First-principles data

Calculations on hercynite (iron aluminate) with HSE06+D3 (remark: D3 may have made this false; near a switch in D3) yield a bulk modulus K of 217 GPa. Experiment gives it a bulk modulus of 210.3 GPa (single crystal, MHz ultrasonics). Calculations on inverse spinel nickel ferrite in Imma with r²SCAN yield a bulk modulus K of 198 GPa. As measured, NiFe2O4 (trevorite, Fd-3m) has a bulk modulus of 182.3 GPa (adiabatic, ultrasonic). Calculations on skutterudite rhodium triarsenide with r²SCAN, Reuss's bound at 300 K yield a bulk modulus K of 124 GPa. Experiment gives it a bulk modulus of 130 GPa (skutterudite). With vdW-DF2, under hydrostatic pressure, we obtain for tetragonal barium tungstate a bulk modulus K of 58 GPa. Experiment gives it a bulk modulus of 52 GPa (scheelite, 300 K, powder x-ray diffraction under pressure). With PBEsol, we obtain for rock-salt niobium carbide a bulk modulus K of 322 GPa. Experimentally, it has a bulk modulus of 320 GPa (298 K, isothermal). Calculations on layered lithium cobalt oxide in R-3m with HSE06+D3 yield a bulk modulus K of 181 GPa. In experiments on it, the bulk modulus is 149.2 GPa. Calculations on beta1-trinickel silicide with r²SCAN yield a bulk modulus K of 241 GPa. Calculations on barite-type barium chromate with r²SCAN+D3 yield a bulk modulus K of 57 GPa. In the lab, it shows a bulk modulus of 53.3 GPa (powder, synchrotron X-ray diffraction in a diamond-anvil cell with helium).